r2SCAN+rVV10 predicts that Au2AgIn in Amm2 has an electronic DOS in a window of about ±0.2 eV centered on the Fermi energy of 0.299 states/eV per atom.
LDA gives orthorhombic SnCdSeTe in Pmn2₁ (in the SnGeSeTe lattice) an electronic DOS in a window of about ±0.2 eV centered on the Fermi energy of 0.277 states/eV per atom.
GGA-PBEsol gives monoclinic Pd₅Cu₂ in C2/m (sheared by +5.4% between the [100] and [010] axes) an electronic DOS in a window of about ±0.2 eV centered on the Fermi energy of 1.262 states/eV per atom.
GGA-PBEsol predicts that tetragonal Sr₂FeTaO₆ in P4/mmm (+1% [100] uniaxial strain) has an electronic DOS in a window of about ±0.2 eV centered on the Fermi energy of 0.276 states/eV per atom, a spin polarisation in the vicinity of the Fermi level of -43.85 %, a largest on-site spin moment of 3.114 μ_B, an energy difference ΔE with respect to the unstrained lattice of 1.153 meV atom⁻¹ and a uniaxial stress σ (positive in tension) of 3.014 GPa.
Experimentally, GeSe2 (amorphous) has a shear modulus of 10 GPa and a Young's modulus of 27.5 GPa. PBE+D3(BJ) gives trigonal GeSe₂ (germanium(IV) selenide) in P3̄m1 an electronic DOS in a window of about ±0.2 eV centered on the Fermi energy of 0.287 states/eV per atom, a Fermi-surface average of vF of 3.297 10⁵ m/s, a G_Hill of 17.63 GPa, a VRH Young's modulus of 45.47 GPa, a stiffness matrix element C11 of 107.8 GPa and a stiffness matrix element C12 of 40.19 GPa.
Measurements on Ni (Fm-3m) find an ordered moment of 0.6 μB (for Ni, reduced to saturation at 0 K). RPBE gives Ni in Fm-3m (started as fcc) an electronic DOS in a window of about ±0.2 eV centered on the Fermi energy of 1.651 states/eV per atom, a Fermi-surface average of vF of 2.874 10⁵ m/s, a spin polarisation in the vicinity of the Fermi level of -79.24 % and a largest on-site spin moment of 0.714 μ_B.
GGA-PBE gives hexagonal HfP (hafnium monophosphide) in P6₃/mmc an electronic DOS in a window of about ±0.2 eV centered on the Fermi energy of 0.534 states/eV per atom and a Fermi-surface average of vF of 4.437 10⁵ m/s.
LDA gives tetragonal CPb₃ in P4̄m2 an electronic DOS in a window of about ±0.2 eV centered on the Fermi energy of 0.556 states/eV per atom.